* PtGaIrSiS2 (P21): HSE06 calculated minimum direct energy gap 1.71 eV, density 9.22 g/cm3, energy relative to competing phases 76 meV/atom
* Li$_{3}$Be$_{3}$As$_{2}$P (No. 129): Boltzmann equation in r²SCAN relative coherence contribution to the lattice thermal conductivity at 300 K (BTE, r2SCAN) 5.41 %, κ$_{ph}$ anisotropy (most conductive over least conductive direction) at T = 300 K in r2SCAN 3.2, r2SCAN phonon thermal conductivity κ$_{ph}$ in the direction of poorest heat conduction at 300 K 2.65 W/(m K), mean phonon Γ/ω (r2SCAN, 300 K) 2.7 %, orientation-averaged phonon thermal conductivity at 300 K from r²SCAN Boltzmann transport calculations 6.59 W/(m K)
* Li$_{3}$LaTi$_{2}$Nb$_{2}$O$_{12}$ (No. 146): r²SCAN formation energy from the elements -3.05 eV atom⁻¹
* YHf$_{3}$C$_{4}$ (No. 221): r²SCAN volume 13.2 Å³/atom
* ZnGa$_{4}$Se$_{5}$ (No. 63): HSE06+D3 calculated band-gap energy 1.48 eV
* Pt$_{5}$AsSe$_{3}$(001) surface (No. 7): r²SCAN surface energy γ 0.76 J/m2
* Cu$_{15}$Zn$_{20}$FeS$_{36}$ (No. 156): r²SCAN formation energy from the elements -0.67 eV atom⁻¹
* CuAuB$_{2}$Se$_{4}$ (No. 82): r²SCAN formation energy from the elements -0.06 eV atom⁻¹
* RhCuSi(210) surface (No. 62): r²SCAN vacuum work function 4.92 eV
* GaB$_{4}$N$_{5}$ (No. 119), temperature: 300, grain: 20: r²SCAN maximum directional lattice thermal conductivity at 300 K from the Boltzmann transport equation with r2SCAN 227.66 W/(m K), r2SCAN-BTE orientationally averaged lattice thermal conductivity at 300 K in the isotopically pure limit 215.72 W/(m K), relative weight of four-phonon processes in the scattering of heat-conducting phonons at 300 K (r2SCAN Boltzmann transport) 1.3 %, Λ$_{50}$ at 300 K (phonon BTE, r2SCAN) 136.1 nm, lattice thermal conductivity along the a axis at 300 K from the Boltzmann transport equation with r2SCAN 227.66 W/(m K), phonon thermal conductivity along b at 300 K from r²SCAN Boltzmann transport calculations 227.66 W/(m K)
* Ba$_{4}$MgSnNb$_{2}$O$_{12}$ (No. 166): r²SCAN formation energy from the elements -3.03 eV atom⁻¹
* KNbTe$_{2}$ (No. 194): r²SCAN+rVV10 K$_{0}$ 50 GPa
* Na4Li7MgSn4 (P-43m): r²SCAN shear modulus of elasticity 19 GPa, Young's modulus E 46 GPa
* WMo$_{2}$Tc$_{3}$Al(110) surface (No. 123): r²SCAN surface energy γ 2.85 J/m2
* NaZnSb (No. 129): r²SCAN K$_{0}$ 34 GPa
* InPo (No. 221): r²SCAN+rVV10 volume 30.4 Å³/atom
* CaMg$_{2}$Bi$_{2}$ (No. 164), temperature: 300, grain: 50, mass of: Mg, mass: 9.0: Boltzmann equation in r²SCAN, with Mg's mass set to 9 orientation-averaged phonon thermal conductivity at 300 K from the Boltzmann transport equation using r²SCAN and a modified mass for one element 5.32 W/(m K), lattice thermal conductivity along the most conductive direction at 300 K (BTE, r2SCAN, atomic mass of one element changed) 5.45 W/(m K), κ$_{lat}$ along the lowest-conductivity axis (T = 300 K, BTE, r²SCAN, mass of one atomic species changed) 5.25 W/(m K), ratio of maximum to minimum directional lattice thermal conductivity at 300 K from the Boltzmann transport equation with r2SCAN and an altered atomic mass for one element 1.04, mean phonon thermal conductivity of the isotopically pure crystal at 300 K from the Boltzmann transport equation in r2SCAN, with the mass of one element altered 5.34 W/(m K), average phonon linewidth-to-frequency ratio at 300 K from the r2SCAN Boltzmann transport equation with the mass of one element modified 1.66 %
* Sc$_{4}$Si$_{3}$ (No. 220): r²SCAN width of the spectral range with hyperbolic behavior 0.00 eV, chroma C* 4, lightness L* 75, red–green coordinate a* -1, b* 4, solar absorption efficiency of a flat surface 47 %
* Hf4TiAl3C7 (P3m1): r²SCAN net magnetization 0.00 μB per atom
* PbHgS (No. 11), temperature: 600, bands: hse06: Boltzmann transport with scattering in proportion to the density of states (r²SCAN's bands fitted to HSE06's, with spin-orbit coupling) S (undoped, T = 600 K, τ⁻¹ ∝ DOS) -18 μV K⁻¹
* NiIrO$_{4}$ (No. 65): r²SCAN+DMFT at 600 K with no U on the anions optical spectral weight ratio SW_DMFT/SW_band (0.5 eV cutoff) 57 %, daylight transmittance of a 10 nm film of the metal from dynamical mean-field theory 39 %, flat-surface solar absorptivity calculated by DMFT 56 %, DMFT absorption coefficient at 5000 nm 18.4 per μm, DMFT reflectance at 5000 nm 75 %, paramagnetic gap from the DMFT optics calculation 0.0 eV
* Rb$_{2}$Nb$_{3}$W$_{3}$O$_{14}$F$_{4}$ (No. 25): optB86b-vdW density 5.65 g/cm3, energy relative to competing phases 35 meV/atom, DOS at E$_{F}$ 0.22 per eV per atom
* Mg6PdO8 (Fm-3m), (211) surface: r²SCAN surface energy γ 2.28 J/m2
* D019 WCo$_{3}$ (No. 194): r²SCAN volume 11.5 Å³/atom; vs measured: volume 11.69 Å³/atom (diffraction)
* beta-GaS: HSE06 calculated minimum direct energy gap 2.71 eV, calculated E$_{gap}$ with SO coupling 2.40 eV; vs measured: smallest direct gap 3.05 eV (hexagonal), band gap 2.5 eV
* NbF$_{4}$(102) surface (No. 139): r²SCAN+rVV10 surface energy γ 0.41 J/m2
* Ba11Zr5Sb6O33 (R3m): r²SCAN volume 15.2 Å³/atom
* Fe$_{4}$B$_{6}$O$_{13}$ (No. 9): HSE06, on the structure from r²SCAN+U, of the electrons alone, at long wavelengths double refraction 0.016, optical refractive index 1.706
* half-Heusler MnCuSb: r²SCAN net magnetization 0.00 μB per atom
* CaTiPd2Bi2 (I-42d), (105) surface: r²SCAN surface energy γ 1.02 J/m2
* VB (No. 141), spin-orbit: if heavy: anisotropic Eliashberg theory in r²SCAN anisotropic Eliashberg T$_{c}$ (r2SCAN, with any spin-orbit correction) 0.0 K
* ScTe2 (P-3m1): r²SCAN density 5.31 g/cm3, energy relative to competing phases 162 meV/atom, cohesive energy of the solid 3.89 eV atom⁻¹, DOS at E$_{F}$ 0.60 per eV per atom